[PBE+D3(BJ)] antifluorite Li2S [Fm-3m]: directionally averaged hole effective mass (harmonic mean) = 0.704 m_0, Hill shear modulus = 36.94 GPa, Hill Young's modulus EH = 87.79 GPa, C11 = 92.45 GPa, C12 = 24.18 GPa
[SCAN] β-SiC, +3% biaxial strain in the (001) plane (remark: without LO-TO splitting): top zone-centre optical mode = 760 cm^-1; vs experimental value: unstrained SiC (3C (zinc blende), F-43m): highest zone-centre phonon 797.5 cm⁻¹ (292 K, FTIR reflectance)
[HSE06@PBE] In2GaAlSb4 [Pm]: calculated smallest direct gap = 0.748 eV
[PBEsol] Al₄P₂AsSb [Pmm2], at 4 GPa (remark: without LO-TO splitting): top zone-centre optical mode = 431 cm^-1
[PET-OMat-S (machine-learned potential)] Fe4PtNi3 [P4/mmm]: incompressibility = 169 GPa
[SevenNet-l3i5 (machine-learned potential)] BiRbF₄ [R3̄m] (remark: without LO-TO splitting): top zone-centre optical mode = 418 cm^-1
[GFN1-xTB (tight binding)] zinc-blende AlAs [F4̄3m], -3% biaxial strain in the (001) plane, other dimensions held: lowest optical phonon frequency at Γ (imaginary shown as negative) = 378.9 cm^-1
[HSE06] PbGeSSe [R3m]: calculated smallest direct gap = 0.477 eV
[MEAM (force field)] Ni₆FeMn [P4/mmm], +1% biaxial strain in the (100) plane: average volume per atom = 11.4 Å³ per atom
[LDA] W [Im-3m]: N(E) within ~0.2 eV of EF = 0.470 states/eV per atom, average vF = 8.513 10⁵ m/s, Hill shear modulus = 165.1 GPa, Hill Young's modulus EH = 427.7 GPa, C11 = 586.7 GPa, C12 = 229.3 GPa; vs experimental value: shear modulus 150 GPa (soft), Young's modulus 407 GPa (bcc, 298 K), C11 515 GPa (single crystal), C12 200 GPa (single crystal, 298 K)
[PBE+D3(BJ)] Ga₂In₂SSe₃ [P3m1], -1% biaxial strain in the (0001) plane: cell parameter a = 3.803 angstrom, ρ = 5.171 g/cm^3, average nearest-neighbor distance = 2.530 angstrom, distance from selenium to the closest atom in its first coordination shell = 2.488 angstrom, maximum first-shell bond length around selenium = 2.611 angstrom
[vdW-DF-cx] MoTiSeTe₃ [P3m1], -4.5% uniaxial strain along [11-20], other dimensions held (remark: doubtful): N(E) within ~0.2 eV of EF = 0.352 states/eV per atom